[evGW0@r2SCAN] tetragonal Cs4KCuO2S (P4/mmm, no. 123): calculated band gap = 2.29 eV
[evGW0@r2SCAN] triclinic Ag4Zn2SnSiO8 (P1, no. 1), under biaxial strain of -0.8% in the (100) plane: calculated band gap = 1.64 eV
[DFT-HSE06] hexagonal V4AuAlB2 (P-6m2, no. 187): calculated band gap = 0.00 eV
[MS-PBEl] trigonal Au5Ag4Bi (P3m1, no. 156): calculated band gap = 0.00 eV
[DFT-HSE06] rhombohedral ZnTlN3O6 (R3, no. 146), at the lattice parameters of CdTlN3O6: calculated band gap = 4.05 eV
[HISS] tetragonal ZnSnSb2 (I-42d, no. 122), +2.4% [110] uniaxial strain: calculated band gap = 0.75 eV [measured: unstrained ZnSnSb2 (chalcopyrite, I-42d): band gap = 0.4 eV (298 K)]
[DFT-HSE06] rhombohedral Sn7S6Se (R-3, no. 148), at the lattice parameters of Pb7S6Se: calculated band gap = 0.31 eV
[TM] ZnAsP (R3m): calculated band gap = 0.00 eV
[OFR2] triclinic C12H11Cl3CoN6 (P-1, no. 2), under 3 GPa: calculated band gap = 1.65 eV
[DFT-r2SCAN] Ag2CaCl4 (C2/m): calculated band gap = 2.88 eV
[PBEsol+DMFT] orthorhombic Ba2Mg4CoPt (Amm2, no. 38), Amm2 ordered phase, 67% dissimilar pairs: calculated band gap = 0.00 eV
[DFT-HSE06] tetragonal Cs2ZrBr5Cl (I4mm, no. 107): calculated band gap = 4.02 eV
[DFT-r2SCAN] In7NAs6 (R3m), +1.6% biaxial strain in the (0001) plane: calculated band gap = 0.00 eV
[LAK] orthorhombic NbP (Pnma, no. 62): calculated band gap = 0.00 eV [measured: NbP (I41md): band gap = 0 eV (a metal, no gap)]
[DFT-HSE06] tetragonal CdZnGe2As4 (I-4, no. 82), -0.8% [001] uniaxial strain: calculated band gap = 0.71 eV
[rVV10] triclinic C6H16O14 (P-1, no. 2), under biaxial strain of -1% in the (001) plane: calculated band gap = 4.79 eV
[TM] orthorhombic Cd2Hg2SeTe3 (Amm2, no. 38): calculated band gap = 0.00 eV
[rMS-RPBEl] Co3Ni (P4/mmm): calculated band gap = 0.00 eV
[DFT-r2SCAN] tetragonal Zn5In2S8 (I-4m2, no. 119), +1.6% [110] uniaxial strain: calculated band gap = 2.00 eV [measured: unstrained Zn5In2S8 (hexagonal): band gap = 2.84 eV]
[SCAN+rVV10] rhombohedral Bi8Te3 (R-3m, no. 166), -1% [0001] uniaxial strain: calculated band gap = 0.00 eV
[DFT-HSE06] monoclinic ZrNbSe4 (P2/m, no. 10), -3% [001] uniaxial strain: calculated band gap = 0.00 eV
[DFT-PBEsol] orthorhombic MoCu3RuNi3 (Aem2, no. 39): calculated band gap = 0.00 eV
[DFT (LDA)] orthorhombic NiOBr (Pmmn, no. 59), at the lattice parameters of TiOBr: calculated band gap = 0.00 eV
[DFT-HSE06] trigonal RePtSe2Te2 (P-3m1, no. 164): calculated band gap = 0.00 eV
[MVS] tetragonal PtPdGeSi (P4mm, no. 99): calculated band gap = 0.00 eV
[DD-PBE0] F (Cmce): calculated band gap = 10.20 eV
[r2SCAN50] orthorhombic Ag2ZnSnS4 (Ama2, no. 40): calculated band gap = 3.63 eV
[evGW@r2SCAN] Sr2Sn3O8 (C2/m): calculated band gap = 5.04 eV
[HSEsol] orthorhombic NbRh (Pmma, no. 51): calculated band gap = 0.00 eV [measured: NbRh (phase not stated): band gap = 0 eV (a metal, no gap)]
[evGW0@PBEsol] gahnite (ZnAl2O4), biaxially strained by +3.6% in the (111) plane, cell otherwise fixed: calculated band gap = 5.97 eV
[DFT-PBEsol] rhombohedral AlSb (R-3m, no. 166): calculated band gap = 0.00 eV [measured: AlSb (cubic, F-43m): band gap = 1.62 eV (298 K)]
[DFT-HSE06] orthorhombic La4PSbAs2 (Cmmm, no. 65), under biaxial strain of -0.75% in the (001) plane: calculated band gap = 0.00 eV